DFT results

We ran r²SCAN on ZnGa4P4S [R3m] and found that its volume per atom is 20.2 Å³/atom.

When the Sb$_{2}$TeS$_{2}$ (11-20) surface [R3m, rhombohedral] is calculated with r2SCAN+rVV10, the E$_{surf}$ is 0.44 J m-2.

When magnesium zirconate [R-3, rhombohedral] is calculated with r²SCAN, the E$_{f}$ is -3.36 eV per atom.

When GaS [R3m] is calculated with HSE06+D3, the magnetic moment is 0.00 μB/atom.

We ran r²SCAN on the TaMnPt$_{6}$ (112) surface [P4/mmm, tetragonal] and found that its workfunction is 5.28 eV.

When Ca2BeN2 [I4/mmm] is calculated with DD-RSH-CAM, the calculated band gap is 2.49 eV.

When La$_{2}$O [P4/mmm, tetragonal] is calculated with r2SCAN+rVV10, the ρ is 7.16 g/cm3, the signed distance to the hull of all other phases (positive above) is 30 meV atom⁻¹, the crystal binding energy relative to isolated atoms is 5.83 eV per atom and the Fermi-level density of states is 0.97 per eV per atom.

When cadmium at the gallium position (CdGa) in Ga$_{3}$AlP$_{4}$ [I-42m, tetragonal] is calculated with r2SCAN, against HSE06's band edges, the acceptor transition level relative to the valence band maximum is 0.22 eV and the depth ΔE of the deepest defect level from the closer of E$_{c}$ and E$_{v}$ is 0.22 eV.

When LiGe$_{2}$N$_{3}$ [Imm2, orthorhombic] is calculated with HSE, the magnetic moment is 0.00 μB/atom.

When La$_{2}$Ni$_{2}$O$_{5}$ [C2/c, monoclinic] is calculated with r2SCAN+U (on a learned potential's structures, which DFT didn't relax again where its forces were small, with any size correction from that potential's own relaxations) (remark: here with no correction for the supercell's size), the activation energy for oxygen migration by the vacancy mechanism along the most favourable path is 1.13 eV.

When RuRh$_{5}$ [Cmmm, orthorhombic] is calculated with r²SCAN, the volume per atom is 13.7 Å³/atom.

We ran r2SCAN+rVV10 on NbVP [Pnma, orthorhombic] and found that its G is 125 GPa and its elastic modulus is 317 GPa.

When CoGa$_{2}$Se$_{4}$ [P-3m1, trigonal] is calculated with r2SCAN+rVV10, the exfoliation energy normalised by in-plane area is 16.3 meV Å⁻² and the exfoliation energy without dispersion correction is 2.81 meV Å⁻².

We ran DD-r2SCANH with spin-orbit coupling on cinnabar mercuric telluride and found that its DD-r²SCANH E$_{g}$(min. direct) − E$_{g}$(fundamental) is 0.06 eV.

When TiW$_{2}$Re [Immm, orthorhombic] is calculated with GGA-PBEsol, the magnetic moment is 0.00 μB/atom.

When Zn$_{3}$Mn$_{9}$O$_{16}$ [P-4m2, tetragonal] (element: O, u: Mn 3.9) is calculated with r2SCAN+U with 3.9 eV on Mn, the surface V_O formation energy is 2.41 eV.

When Nb2Te [P4/nmm] (scheme: MBD-FI, parts: layers) is calculated with HSE06+TS (on r2SCAN+D4's structures), the HSE06+TS exfoliation energy is 62.5 meV Å⁻².

When the neutral magnesium vacancy (VMg) in Mg$_{2}$TeSe [R3m, rhombohedral] (Mg-rich) is calculated with r2SCAN+rVV10, the defect formation energy is 4.19 eV.

When Ag$_{2}$PbGeS$_{4}$ [Ama2, orthorhombic] is calculated with HSE, the calculated smallest direct band-gap energy E$_{g}$,dir is 2.34 eV. Experimentally, it has a band gap of 1.82 eV (absorption onset).

When AgGa24B7N32 [P1] is calculated with r²SCAN (remark: the magnetic order is undecided), the magnetic moment is 0.03 μB/atom.

We ran r²SCAN on the (110) surface of HfTa3Ga2 [Fmm2] and found that its workfunction is 4.05 eV.

We ran r2SCAN+rVV10 on MnNiSi$_{2}$ [P2$_{1}$, monoclinic] and found that its ρ is 6.30 g/cm3, its signed distance to the hull of all other phases (positive above) is 20 meV atom⁻¹, its crystal binding energy relative to isolated atoms is 4.92 eV per atom and its Fermi-level density of states is 0.18 per eV per atom.

We ran HSE on CuHg$_{2}$GaTe$_{4}$ [I-4, tetragonal] and found that its calculated band gap is 0.55 eV.

When hafnium tungstate [P2/c, monoclinic] is calculated with HSE, the calculated band gap is 4.86 eV.